Calculations on a sheet of Al2GeI2 (two layers, turned 180°, I over I) with PBE+D3(BJ) yield an a-axis length of 3.873 Å, an average nearest-neighbour interatomic distance of 2.742 Å, a thickness d from the bottommost to the topmost atom of 17.06 Å and a spacing d between monolayer centers in the bilayer of 10.56 Å.
With r2SCAN, we obtain for rhombohedral Li4GaBSb2 (space group R-3m, rhombohedral) (superlattice period 1 + 1) a D(E) averaged from about 0.4 eV below to about 0.4 eV above E_F of 0.159 states/eV per atom.
Calculations on tetragonal SrTiO3 (space group P4mm, tetragonal) with PBE yield an electron effective mass of 0.61 m_0. In the lab, SrTiO3 (Pm-3m) shows an electron mass of 1.5 mₑ (a cyclotron mass, at a low temperature, by quantum oscillations, on electron-doped single crystals).
With SevenNet-l3i5 (machine-learned potential), we obtain for rhombohedral BiFeO3 (space group R3c) (remark: not the ground state) a mean atomic volume of 12.9 Å^3/atom. In the lab, it shows a volume of 12.40 Å³/atom (10 K, diffraction).
With TPSS, we obtain for orthorhombic PdPtGeSi (space group Pmc21, orthorhombic) (superlattice period 1 + 1) a D(E) averaged from about 0.4 eV below to about 0.4 eV above E_F of 0.257 states/eV per atom.
Calculations on tetragonal SrBaZr2O6 (space group P4/mmm, tetragonal) with r2SCAN yield an E_form of -3.62 eV per atom.
Calculations on an ultrathin sheet of Ga2SeS (bilayer, parallel stacking, Se over Ga) with LDA (remark: doubtful) yield a conduction band minimum below the vacuum level of 4.26 eV.
Calculations on monoclinic NbWS2Se2 (space group Pm, monoclinic) (superlattice period 1 + 1) with LDA yield a calculated VBM–CBM gap of 0.00 eV.
Calculations on orthorhombic HfScV2Al4Sb4 (space group C222, orthorhombic) (superlattice period 2 + 2) with PBEsol yield a mean bond length at the Hf site for 10-fold coordination of 2.924 Å.
With LDA, we obtain for WSiC2 (space group P63mc) a mean atomic volume of 11.3 Å^3/atom.
With PBE, we obtain for tetragonal Co2NiPtCu4 (space group P4mm, tetragonal) (superlattice period 1 + 1) an E_form of 0.03 eV per atom.
With PBE, we obtain for tetragonal CoNiSi2Ge2 (space group P4/mmm, tetragonal) (superlattice period 2 + 2) a D(E) averaged from about 0.4 eV below to about 0.4 eV above E_F of 0.309 states/eV per atom.